[SevenNet-l3i5 (machine-learned potential)] TiSe in P63/mmc, (10-10) surface, 8.7 Å film: surface energy = 0.50 J/m²
[rev-vdW-DF2] Hf2ZrS3Se3 in P3m1, neutral V_Hf (next to 6 S), 36-atom host supercell: calculated gap between filled and empty levels = 0.000 eV
[PBE+D3(BJ)] Ta2ZnS4 in P-3m1, sheet, 1 layer: ionization potential = 5.44 eV
[LDA] GaAlO3 in R3c, Si_Al, 1 of 8 replaced: calculated widest gap near the Fermi level = 3.581 eV, calculated gap between filled and empty levels = 0.000 eV [experimental value: GaAlO3 (alloy, R-3c): band gap = 6.45 eV (film, XPS energy-loss onset)]